DFT results

Calculations on AlSb [F-43m] (-1% biaxial strain in the (111) plane) with r²SCAN yield an energy relative to the unstrained structure of 2.329 meV per atom and a half-trace of the in-plane stress tensor (compression negative) of -1.286 GPa. Calculations on FeNiSi8 [Cmmm, orthorhombic] with HSE yield an enthalpy of formation of 0.01 eV/atom. With r²SCAN, we obtain for Cu2Al [P-3m1, trigonal] a volume per atom of 12.3 Å3/atom. With HSE12, we obtain for IrRhPt10 [C2/m] (+3% biaxial strain in the (001) plane) (remark: doubtful) an energy relative to the unstrained structure of 14.28 meV per atom. Calculations on monoclinic ZrO2 [P21/c, monoclinic] (uniaxially strained by -3.6% along [010]) with GGA-PBEsol (remark: without LO-TO splitting) yield a highest optical phonon frequency at Γ of 753 1/cm. Experiment gives unstrained ZrO2 (monoclinic, P21/c) a highest zone-centre phonon of 753 cm⁻¹ (powder, Raman spectroscopy). With HSE, we obtain for AlB2-type CaSi2 [P6/mmm] (remark: doubtful: it includes the strain energy of another functional's geometry) an enthalpy of formation of -0.25 eV/atom. As measured, CaSi2 (C12, R-3m) has a formation enthalpy of -151 kJ/mol (298 K). Calculations on KNa2POS3 [Cm] (at 1.5 GPa) with DD-PBE0 yield a calculated min. direct gap of 5.425 eV. With r²SCAN, we obtain for Cs2SeI4 [I4/mmm] (+3% biaxial strain in the (001) plane, other dimensions held) (remark: without LO-TO splitting) a highest optical phonon frequency at Γ of 136 1/cm. With r²SCAN, we obtain for CsNaS [P63/mmc, hexagonal] (remark: doubtful) a hole effective mass (harmonic mean over directions) of 0.906 mₑ. Calculations on Ca4H6BrCl [C2/m, monoclinic] with r²SCAN yield a ρ of 2.687 g/cm^3, an avg. NN distance r_NN of 2.405 angstrom, a cell parameter a of 15.01 angstrom, a lattice constant b of 3.864 angstrom, a unit cell dimension c of 6.708 angstrom and an angle β between the conventional lattice vectors a and c of 116.5 deg. Calculations on Na2YBiSe4 [P2/m, monoclinic] with LDA (remark: doubtful: it includes the strain energy of another functional's geometry) yield an enthalpy of formation of -1.22 eV/atom. With GGA-PBEsol, we obtain for SrNiF6 [R-3m, rhombohedral] (P = 8 GPa) a volume per atom of 11.0 Å3/atom. As measured, SrNiF6 (R-3m) at ambient pressure has a volume of 12.02 Å³/atom (diffraction). Calculations on ordered Si0.5Ge0.125Sn0.375 [P2, monoclinic] (uniaxially strained by +1.2% along [001]) with HSE12s yield an energy relative to the unstrained structure of 1.043 meV per atom and a uniaxial normal stress (compression negative) of 1.101 GPa. With PET-OMAD-S (machine-learned potential), we obtain for MgHgGe2As4 [I-4] (+2.4% uniaxial strain along [001], other dimensions held) a frequency of the lowest Γ-point optical mode (negative values denote imaginary frequencies) of 34.19 1/cm. Calculations on NiAl3 [C2/m, monoclinic] (uniaxially strained by +1% along [100]) with r²SCAN yield a volume per atom of 13.9 Å3/atom. Calculations on α-Co [P63/mmc, hexagonal] (uniaxially strained by +2% along [1-100]) with HSEsol yield a calculated VBM–CBM gap of 0.00 eV. In the lab, unstrained Co (P63/mmc) shows a band gap of 0 eV (a metal, no gap). Calculations on beta-Sn [I41/amd] (-2.4% uniaxial strain along [100]) with r²SCAN yield a unit cell dimension c of 3.207 angstrom, a ρ of 7.182 g/cm^3, an avg. NN distance r_NN of 3.040 angstrom, a minimum first-shell distance around Sn of 3.040 angstrom, a longest Sn–X distance (X = first-shell neighbor) of 3.207 angstrom and a strain averaged over the two transverse directions of 1.006 %. Experiment gives unstrained Sn (white (β), I41/amd) a density of 7.28 g/cm³ (298 K). Experiment gives unstrained Sn (white, I41/amd) a = 5.831, c = 3.176 Å. Calculations on Cu2InO4 [I41/a, tetragonal] with GGA-PBEsol (remark: doubtful) yield an enthalpy of formation of -0.95 eV/atom. With G0W0+BSE, we obtain for LaPbSbO6 [P312, trigonal] (P = 10 GPa) a 589 nm refractive index with excitonic contributions included of 1.981. With r2SCAN+rVV10, we obtain for MgV2Te4 [C2/m, monoclinic] (remark: doubtful: the gap is so narrow that the bands may be crossed or inverted) a calculated VBM–CBM gap of 0.11 eV. Calculations on Sc2GeO5 [Cmc21, orthorhombic] with rigid-ion Morse (force field) (remark: doubtful: the cell is unstable against strain in DFT) yield an incompressibility of 162 GPa. Calculations on Nb3Pd [Cmmm, orthorhombic] with GGA-PBEsol yield an enthalpy of formation of -0.18 eV/atom. Calculations on AgIn4AlSe8 [P-42m] with DD-r2SCANH yield a calculated min. direct gap of 1.812 eV. With GGA-PBEsol, we obtain for SrPdCuZn [R3m, rhombohedral] (remark: doubtful) a free-carrier plasma energy in the c direction of 3.513 eV and a ρ_0 × λ (∥ c) of 22.94 10⁻¹⁶ Ω m².